{"compound": "GaAl2As3", "space_group": "No. 119", "method": "PBE0", "remark": "doubtful: the k-mesh, or the interpolation on it, may be too coarse", "calculated minimum direct band gap [eV]": 2.698}
{"compound": "H", "space_group": "No. 139", "system": "P = 1 GPa", "method": "HISS", "calculated minimum direct band gap [eV]": 11.69, "measured": "H2 (solid, P63/mmc) at ambient pressure: optical gap 11.1 eV (solid hydrogen, absorption edge, approximate)"}
{"compound": "Ba2Sc2O5", "space_group": "C2/m", "method": "MACE-MPA-0 (machine-learned potential)", "ΔH_f [eV/atom]": -3.23}
{"compound": "HgZn5S6", "space_group": "P3m1", "method": "GGA-PBEsol", "lowest optical phonon frequency at Γ (imaginary shown as negative) [cm^-1]": 25.14}
{"compound": "CaMgTe2", "space_group": "No. 166", "system": "under biaxial strain of -3.6% in the (0001) plane", "method": "GGA-PBEsol", "mean atomic volume [Å^3/atom]": 27.1}
{"compound": "BaCaPd4Zn4", "space_group": "Cmmm", "method": "GGA-PBEsol", "mean atomic volume [Å^3/atom]": 19.4}
{"compound": "InTaO4", "space_group": "Cmmm", "system": "+4.5% shear strain between [010] and [100]", "method": "GGA-PBEsol", "remark": "without LO-TO splitting", "top zone-centre optical mode [cm^-1]": 790, "measured": "unstrained InTaO4 (P2/c): highest zone-centre phonon 829 cm⁻¹ (powder, Raman scattering)"}
{"compound": "Sr3OS2", "space_group": "No. 164", "method": "WC", "hole conductivity effective mass (directional harmonic mean) [m_0]": 0.552}
{"compound": "PbPtO4", "space_group": "I41md", "method": "r²SCAN", "remark": "doubtful", "electron effective mass [m_0]": 0.34}
{"compound": "Ti3Nb3C4Si2", "space_group": "No. 156", "method": "GGA-PBEsol", "lowest optical phonon frequency at Γ (imaginary shown as negative) [cm^-1]": 80.27, "ab-plane electron-phonon resistivity at 300 K [μΩ·cm]": 19.24, "phonon contribution to the c-axis resistivity at 300 K [μΩ·cm]": 54.52, "dimensionless electron–phonon coupling λ_el-ph": 0.388, "electronic mean free path ℓ at 300 K [nm]": 7.984}
{"compound": "MgCdO2", "space_group": "No. 122", "method": "r²SCAN", "ρ_calc [g/cm³]": 5.061, "average nearest-neighbor distance ⟨d_NN⟩ [Å]": 2.028, "unit-cell parameter a [Å]": 4.856, "c-axis lattice parameter [Å]": 9.390, "shortest distance between cadmium and a neighbouring atom [Å]": 2.202}
{"compound": "NaLiSn2F6", "space_group": "No. 146", "method": "LDA", "electron effective mass [m_0]": 0.65}
{"compound": "ZrMoCo4", "space_group": "No. 216", "method": "r2SCAN+rVV10", "calculated VBM–CBM gap [eV]": 0.00}
{"compound": "Cu3Au3Ga2", "space_group": "No. 69", "method": "WC", "electronic DOS in a window of about ±0.4 eV centered on the Fermi energy [states/eV per atom]": 0.319}
{"compound": "HfPdNiGa", "space_group": "No. 216", "method": "LDA", "ΔH_f [eV/atom]": -0.65}
{"compound": "Cu8Ge", "space_group": "No. 139", "method": "optB88-vdW", "electronic DOS in a window of about ±0.4 eV centered on the Fermi energy [states/eV per atom]": 0.288}